DFT results

r2SCAN+U predicts that CuSbBO5 [C2/c, #15] has a calculated energy gap of 1.99 eV.
DFT (r2SCAN) gives WPt2Ge3 [Pmc21] a calculated energy gap of 0.00 eV.
When Tl2SnS3 (C2/m) is measured, the band gap is 1.44 eV (indirect). hybrid DFT (HSE06) gives Tl2SnS3 [C2/m, #12] a calculated energy gap of 1.40 eV.
DFT (r2SCAN) gives Mn2Au8In [C2/m, #12] a calculated energy gap of 0.00 eV.
hybrid DFT (HSE06) predicts that BaSr2F7 [C2/m] has a calculated energy gap of 2.76 eV.
hybrid DFT (HSE06) gives Tl2Sr3I8 [C2/m, #12] a calculated energy gap of 4.37 eV.
hybrid DFT (HSE06) predicts that BaTaNbS6 [P3, #143] has a calculated energy gap of 1.80 eV.
When BaTiSe3 (P31c) is measured, the band gap is 0.2 eV (lowest absorption edge in polarised infrared transmission). hybrid DFT (HSE06) predicts that barium titanium selenide [C2/m, #12] has a calculated energy gap of 0.00 eV.
DFT (r2SCAN) predicts that Ca3PdAg2 [P4/mmm, #123] has a calculated energy gap of 0.00 eV.
hybrid DFT (HSE06) predicts that Be2(AsO4)(OH)·2H2O [P21/c] has a calculated energy gap of 6.75 eV.
hybrid DFT (HSE06) gives stannous sulfate [Pnma, #62] a calculated energy gap of 5.27 eV.
hybrid DFT (HSE06) predicts that C16H36I8N4O4Pb3 [P-1] has a calculated energy gap of 3.85 eV.
hybrid DFT (HSE06) predicts that quadruple perovskite DyCu3Mn4O12 (remark: 4f levels left out) has a calculated energy gap of 0.00 eV.
hybrid DFT (HSE06) gives La2SeS2 [Cmc21, #36] a calculated energy gap of 1.31 eV.
r2SCAN+U gives Li2AgNiF6 [P1, #1] a calculated energy gap of 0.74 eV.
hybrid DFT (HSE06) gives BiAs [Fm-3m] a calculated energy gap of 0.00 eV.
In the lab, LiGeSe2 (P-1) shows a band gap of 2.08 eV (UV-visible-NIR diffuse reflectance). hybrid DFT (HSE06) predicts that LiGeSe2 [P-1, #2] has a calculated energy gap of 2.06 eV.
hybrid DFT (HSE06) gives ScAsS3 [Pnma, #62] a calculated energy gap of 1.59 eV.
hybrid DFT (HSE06) gives C12H8Br2S [Pc] a calculated energy gap of 3.07 eV.
In the lab, YZnAsO (P4/nmm) shows a band gap of 1.9 eV (optical). GW (G0W0 from r2SCAN) gives YZnAsO [P4/nmm] a calculated energy gap of 2.09 eV.
hybrid DFT (HSE06) gives C8H20Cl4N2Pb [P21/c] a calculated energy gap of 3.89 eV.
hybrid DFT (HSE06) gives FrTl4Br5 [Immm] a calculated energy gap of 3.27 eV.
DFT (r2SCAN) gives YMgPd2Ga2 [P-3m1, #164] a calculated energy gap of 0.00 eV.
hybrid DFT (HSE06) gives C3H9IN6O [P-1, #2] a calculated energy gap of 4.65 eV.